Calculated properties

compound; symmetry; system; functional; remark; result; experiment
GeMo₂NbSiZr; P2₁; superlattice, 2/2 stacking; HSE06; -; computed electronic band gap 0.00 eV; -
ordered ZrIn₀.₅Ga₀.₅; Cmmm; -; MACE-MPA-0 (machine-learned potential); -; "modulus of rigidity (Hill average) 43.16 GPa; E_Hill 113.0 GPa; highest Γ-point phonon frequency of the simulation cell 212.1 cm⁻¹; ν_VRH 0.309; speed of sound (longitudinal, polycrystalline) 4.598 km/s; polycrystalline transverse sound velocity 2.418 km/s"; -
ZrTiSi2; Pmn21; -; LAK; -; near-Fermi-level density of states (DOS, window half-width ≈ 0.4 eV) 0.326 states/eV per atom; -
tetragonal BaO₄W; -; -; HSE06; -; computed electronic band gap 6.35 eV; -
InNb₂O₈Sc; P2₁; superlattice, 2/2 stacking; SevenNet-0 (machine-learned potential); -; bulk modulus K 149 GPa; -
S₂Ta; -; nanosheet, bilayer, parallel stacking, S above a hollow site; r2SCAN+D3(BJ); -; "cell parameter a 3.325 Å; average nearest-neighbor distance ⟨dNN⟩ 2.468 Å; thickness between the outermost atoms 9.226 Å; centre-to-centre interlayer spacing 6.120 Å"; -
KNaNb2O6; Pmma; 2 + 2 superlattice; r2SCAN; doubtful; effective mass of electrons 0.42 mₑ; -
Zr8Rh2CuAg; Pmmm; 1 + 1 superlattice; AM05; -; computed electronic band gap 0.00 eV; -
NiAs-type BaO; P63/mmc; -; PBEsol; -; "single-crystal elastic constant C44 25.02 GPa; ν_VRH 0.326; speed of sound (longitudinal, polycrystalline) 4.256 km/s; polycrystalline transverse sound velocity 2.161 km/s; Debye temperature from elastic wave velocities 266.2 K"; "BaO (Fm-3m): Poisson's ratio 0.297 (isotropic average of measured elastic constants), Debye temperature 320 K; BaO (rock salt, Fm-3m): longitudinal speed of sound 4.523 km/s (298 K, adiabatic, Hill average of single-crystal constants, ultrasonic pulse), transverse speed of sound 2.473 km/s (280 K, adiabatic, Hill average of single-crystal constants, ultrasonic pulse)"
LaRhBC; P4/nmm; -; PBEsol; -; ΔHf -0.40 eV atom⁻¹; -
AlCo₄Fe₂Ga; Pmmn; superlattice, 2/2 stacking; PBEsol; -; "modulus of rigidity (Hill average) 103.7 GPa; E_Hill 267.6 GPa; ν_VRH 0.290; speed of sound (longitudinal, polycrystalline) 6.520 km/s; polycrystalline transverse sound velocity 3.543 km/s; Debye temperature from elastic wave velocities 526.6 K"; -
Hg₃Se₂Te₂Zn; P3m1; -; MACE-MPA-0+D3(BJ) (machine-learned potential); -; bulk modulus K 44 GPa; -
ordered LaGe₀.₂₅Si₀.₇₅; Pmm2; -; PET-MAD-S 1.6 (machine-learned potential); -; ΔHf -0.84 eV atom⁻¹; -
Cd2MgSe2Te; Imm2; -; r2SCAN; -; reciprocal of the direction-averaged inverse hole effective mass 0.335 mₑ; -
ScTiAu2; Pmm2; 1 + 1 superlattice; PBEsol; -; bulk modulus K 128 GPa; -
Pt2Pd2Fe3Co3; Pmm2; 1 + 1 superlattice; MACE-MPA-0 (machine-learned potential); -; "modulus of rigidity (Hill average) 52.09 GPa; E_Hill 142.1 GPa; ν_VRH 0.364; speed of sound (longitudinal, polycrystalline) 4.556 km/s; polycrystalline transverse sound velocity 2.107 km/s; Debye temperature from elastic wave velocities 297.4 K"; -
ordered PbSe₀.₅S₀.₅; P4/nmm; superlattice, 2/2 stacking; PBEsol; -; V/N 27.1 Å^3/atom; -
GeMg₂SiY; Cmmm; superlattice, 1/1 stacking; r2SCAN; -; near-Fermi-level density of states (DOS, window half-width ≈ 0.4 eV) 0.402 states/eV per atom; -
Zr2Pd4ZnGa; P-6m2; 2 + 2 superlattice; LDA; doubtful: it includes the strain energy of another functional's geometry; ΔHf -0.74 eV atom⁻¹; -
AlAg; P-6m2; 1 + 1 superlattice; HSE06; -; bulk modulus K 94 GPa; -
Fe₂LaSn₂; I4/mmm; -; SevenNet-l3i5 (machine-learned potential); -; "single-crystal elastic constant C11 89.87 GPa; single-crystal elastic constant C12 57.31 GPa; single-crystal elastic constant C13 73.58 GPa; single-crystal elastic constant C33 117.8 GPa; single-crystal elastic constant C44 -104.7 GPa; highest Γ-point phonon frequency of the simulation cell 209.7 cm⁻¹"; -
LuKF4; P4/mmm; -; PBEsol; -; 50th-percentile optical transition energy 12.74 eV; -
AlFe₃Ge₂; P4/mmm; -; r2SCAN; -; ΔHf 0.10 eV atom⁻¹; -
H₈Lu₂Sr; P4/mmm; -; PBEsol; -; ΔHf -0.40 eV atom⁻¹; -
CoFeMn₄Ni₂; Pmmm; superlattice, 1/1 stacking; PET-OMat-S (machine-learned potential); -; bulk modulus K 146 GPa; -
AsBiLu₄Sb₂; R3̄m; superlattice, 1/1 stacking; PET-MAD-S 1.6 (machine-learned potential); -; V/N 26.6 Å^3/atom; -
TaVIr2; P4/mmm; 4 + 4 superlattice; PET-OMat-S (machine-learned potential); -; ΔHf -0.53 eV atom⁻¹; -
Zr2PtCo3Si2Ge2; Pmm2; 1 + 1 superlattice; SCAN; -; computed electronic band gap 0.00 eV; -
CoIrAl2; P4/mmm; 2 + 2 superlattice; r2SCAN; doubtful: the average over energy may be far from the value at the Fermi level itself, and can even change the other way; near-Fermi-level density of states (DOS, window half-width ≈ 0.4 eV) 0.239 states/eV per atom; -
LaYNi2Au; Amm2; 1 + 1 superlattice; PET-OMat-S (machine-learned potential); -; "modulus of rigidity (Hill average) 26.14 GPa; E_Hill 70.53 GPa; highest Γ-point phonon frequency of the simulation cell 196.4 cm⁻¹; ν_VRH 0.349; speed of sound (longitudinal, polycrystalline) 3.586 km/s; polycrystalline transverse sound velocity 1.727 km/s"; -
Hg₂MgSSe₄TeZn₃; Cm; superlattice, 1/1 stacking; HSE06; -; ΔHf -0.70 eV atom⁻¹; -
Gd₂KRbS₂Se₂; Pm; superlattice, 2/2 stacking; MACE-MPA-0 (machine-learned potential); -; V/N 29.6 Å^3/atom; -